Crystal & Symmetry & Method & Computed electronic band gap [eV] & observed \\
\hline
hexagonal Na6ZnS4 & P63mc, #186 & r2SCAN+rVV10 & 2.7 & band gap 3.47 eV (diffuse reflectance) \\
rhombohedral CsCrF7 & R3, #146 & HSE06 hybrid DFT & 2.9 & - \\
rhombohedral Cu3ScSe3 & R-3, #148 & HSE06 hybrid DFT & 1.8 & - \\
cubic CaZn & Pm-3m, #221 & GGA-PBE & 0.0 & - \\
trigonal LuAlF6 & P312, #149 & r2SCAN meta-GGA & 8.0 & - \\
trigonal CaAlSiH & P3m1, #156 & HSE06 hybrid DFT & 0.9 & - \\
orthorhombic LiCa2CuP2 & Pnma, #62 & DD-RSH-CAM with spin-orbit coupling & 1.5 & - \\
orthorhombic Li3Br2Cl & Cmc21, #36 & HSE06 hybrid DFT & 6.5 & - \\
orthorhombic SbAsS3 & Pna21, #33 & r2SCAN+D4 & 2.0 & SbAsS3 (amorphous): optical gap 1.93 eV (film, 298 K, indirect allowed Tauc fit, as-prepared, optical transmission) \\
orthorhombic Cs2PbBi2 & Ibam, #72 & r2SCAN+rVV10 & 0.3 & - \\
monoclinic molybdenum triselenide & P21/m, #11 & HSE06 hybrid DFT & 0.0 & - \\
trigonal Si5H3Cl & P3, #143 & HSE06+D3 & 1.9 & - \\
rhombohedral Li2TaVO6 & R3, #146 & HSE06 hybrid DFT & 4.1 & - \\
MgBe2Cl6 & C2/m & r2SCAN+rVV10 & 5.6 & - \\
tetragonal strontium zinc tantalate & P4/mmm, #123 & HSE06 hybrid DFT & 0.0 & - \\
rhombohedral Al2SnO(BO3)2 & R-3, #148 & HSE06 hybrid DFT & 5.1 & - \\
hexagonal W2Se3S & P-6m2, #187 & HSE06 hybrid DFT & 1.2 & - \\
rock-salt CsF & Fm-3m & evGW0 & 9.4 & band gap 10.0 eV \\
cubic cesium strontium iodide & Pm-3m, #221 & HSE06 hybrid DFT & 4.6 & - \\
orthorhombic InS & Pnnm & HSE06 hybrid DFT & 1.5 & band gap 2.07 eV (orthorhombic, 4.2 K) \\
tetragonal BaGa2Cl4 & P4/mmm, #123 & r2SCAN+D3 & 2.1 & - \\
orthorhombic Ca2HfS4 & Pbam, #55 & HSE06 hybrid DFT & 2.3 & - \\
KTlWO4 & C2/m & HSE06 hybrid DFT & 5.1 & - \\
Y2HfZrSb2 & P-4m2 & r2SCAN meta-GGA & 0.0 & - \\